{"compound": "HfCr4Al", "space_group": "F-43m", "method": "r²SCAN", "absorption cross section per particle volume (C_abs/V) for a small sphere immersed in water, 400 to 700 nm [μm²/μm³]": 12, "absorption cross section per particle volume (C_abs/V) for a small sphere immersed in water, 700 to 1350 nm [μm²/μm³]": 4.7}
{"compound": "Hg2In2PaI6", "space_group": "C2/m", "method": "r2SCAN+rVV10 shifted to the HSE06 gap", "theoretical excess of the optical onset over the energy gap [eV]": 0.94, "E_onset (direct absorption, α = 10/μm) [eV]": 4.18, "absorption coefficient at 589 nm from direct transitions [per μm]": 0.00, "ideal solar cell efficiency η (thickness L = 0.5 μm, direct absorption) [%]": 1.5}
{"compound": "SnRh5Zr2", "space_group": "Pbam", "method": "r²SCAN", "DOS at EF with SOC [per eV per atom]": 0.44}
{"compound": "CsKCN2", "space_group": "Cm", "method": "r2SCAN shifted to the HSE06 gap", "E_onset (direct absorption, α = 1/μm) [eV]": 4.62, "theoretical excess of the optical onset over the energy gap [eV]": 0.65, "E_onset (direct absorption, α = 10/μm) [eV]": 5.10, "absorption coefficient at 589 nm from direct transitions [per μm]": 0.00, "ideal solar cell efficiency η (thickness L = 0.5 μm, direct absorption) [%]": 0.0}
{"compound": "Sc2ZrSn", "space_group": "P4/mmm", "method": "r²SCAN", "electric field gradient Vzz at Sc [×10²¹ V/m²]": -2.61, "electric field gradient asymmetry η at the scandium nucleus": 0.46, "Sc quadrupolar coupling magnitude [MHz]": 13.9, "maximum scandium nuclear quadrupole resonance (NQR) frequency [MHz]": 2.91, "electric field gradient Vzz at Zr [×10²¹ V/m²]": -5.47, "electric field gradient asymmetry η at the zirconium nucleus": 0.00}
{"compound": "Pd3Rh2Fe4", "space_group": "P-3m1", "method": "r²SCAN", "absorption cross section per particle volume (C_abs/V) for a small sphere immersed in water, 400 to 700 nm [μm²/μm³]": 12, "absorption cross section per particle volume (C_abs/V) for a small sphere immersed in water, 700 to 1350 nm [μm²/μm³]": 4.7}
{"compound": "BiSc2O", "space_group": "P4/nmm", "method": "r²SCAN", "Sc 3d PDOS at EF (states/eV/Sc atom)": 0.80, "Bi 6s PDOS at EF (states/eV/Bi atom)": 0.008, "Bi 6p PDOS at EF (states/eV/Bi atom)": 0.096, "O 2p PDOS at EF (states/eV/O atom)": 0.031}
{"compound": "NaAsTe2", "space_group": "C2", "method": "r2SCAN+rVV10", "theoretical Eg^dir [eV]": 0.91, "bandgap calculated with spin–orbit coupling (SOC) [eV]": 0.52}
{"compound": "KTl", "space_group": "Cmce", "method": "r²SCAN", "theoretical minimum direct band gap with spin-orbit coupling [eV]": 0.23}
{"compound": "Co4SrGe6", "space_group": "I-42m", "method": "r²SCAN", "reflectivity for light of wavelength 450 nm [%]": 50, "reflectivity for light of wavelength 550 nm [%]": 55, "reflectivity for light of wavelength 633 nm [%]": 53, "reflectivity for light of wavelength 650 nm [%]": 53}
{"compound": "Rb3U2ZrSe6", "space_group": "C2/m", "method": "r2SCAN+rVV10", "electric field gradient Vzz at Zr [×10²¹ V/m²]": -4.32, "electric field gradient asymmetry η at the zirconium nucleus": 0.03, "Zr quadrupolar coupling magnitude [MHz]": 18.4, "maximum zirconium nuclear quadrupole resonance (NQR) frequency [MHz]": 5.51}
{"compound": "MnSbO4", "space_group": "Cmmm", "method": "r2SCAN+U", "magnetic moment [Bohr magnetons per atom]": 0.00}
{"compound": "Zr3Tl2OF12", "space_group": "R-3m", "method": "r²SCAN", "distance between the nearest zirconium and fluorine atoms [Å]": 2.00, "distance between the nearest zirconium and oxygen atoms [Å]": 2.07, "distance between the nearest thallium and fluorine atoms [Å]": 2.72}
{"compound": "Pu3InNa3Se8", "space_group": "R-3m", "method": "r2SCAN+rVV10", "electron occupation of the 5s subshell per indium atom": 0.9, "indium 5s band centre (filled states only, Fermi level at zero) [eV]": -5.94, "electron occupation of the 5p subshell per indium atom": 1.6, "electron occupation of the 6d subshell per plutonium atom": 2.1, "electron occupation of the 5f subshell per plutonium atom": 5.2, "plutonium 5f band centre (filled states only, Fermi level at zero) [eV]": -1.28}
{"compound": "AgSr", "space_group": "Pnma", "method": "r²SCAN", "atomic volume [A^3/atom]": 31.6, "lab value": "volume 31.64 Å³/atom (diffraction)"}
{"compound": "Ni2BiSbO6", "space_group": "R3", "method": "r2SCAN+U", "magnetic moment [Bohr magnetons per atom]": 0.00}